Experimentally, PrScO3 (Pnma) has a band gap of 4.74 eV. We ran PBE+D3 on PrScO3 [Pnma] (remark: 4f levels left out) and found that its calculated band gap is 4.3 eV.
We ran PBE+D3 on BaSm2Ti4O12 [Pm] and found that its lattice constant a is 12.190 Å, its lattice constant b is 7.622 Å, its lattice constant c is 22.491 Å and its cell angle β is 90.36 degrees.
Measurements on TiS2 (P-3m1) find a = 3.407, c = 5.695 Å (C6 (CdI2 type), 298 K, near-stoichiometric, slightly Ti-rich). When 1T-titanium(IV) sulfide [P-3m1] is calculated with r2SCAN-L, the lattice constant a is 3.420 Å and the lattice constant c is 5.935 Å.
Experiment gives Bi2Ge3O9 (P63/m) a = 7.006, c = 9.786 Å (diffraction). We ran vdW-DF-cx on Bi2Ge3O9 [P63/m] and found that its lattice constant a is 6.958 Å and its lattice constant c is 9.922 Å.
Measurements on Ga2O3 (C2/m) find a = 4.982, c = 13.433 Å (298 K, on the paper's own axes). When monoclinic gallium(III) oxide is calculated with LAK, the lattice constant a is 12.371 Å, the lattice constant b is 3.074 Å, the lattice constant c is 5.859 Å and the cell angle β is 103.79 degrees.
We ran r2SCAN+D3 on B2 zirconium cobalt [Pm-3m] and found that its spin moment of Zr is 0.20 μB and its spin moment of Co is 1.47 μB.
When Tl2CdSnSe4 [I-42m] is calculated with PBE+D3, the volume is 28 Å³/atom.
When Fe2As (P4/nmm) is measured, the volume is 13.10 Å³/atom (diffraction). When diiron arsenide [P4/nmm] is calculated with B3LYP, the volume is 15 Å³/atom.
When MgZn2-type HfAl2 is calculated with vdW-DF-cx, the energy of formation is -0.4 eV/atom.
We ran revTPSS on cubic antiperovskite MgNi3C and found that its net moment is 0.0 μB/atom.
In the lab, CoSe2 (Pa-3) shows a Debye temperature of 345 K (calorimetric, low-temperature specific heat). We ran BEEF-vdW on cubic CoSe2 [Pa-3] and found that its longitudinal speed of sound is 4.71 km/s, its transverse speed of sound is 2.79 km/s and its Debye temperature is 356 K.
In experiments on GdPt2 (Fd-3m), the net moment is 2.33 μB/atom (roughly, by magnetic measurements). We ran r2SCAN0 on C15 GdPt2 and found that its net moment is 2.4 μB/atom.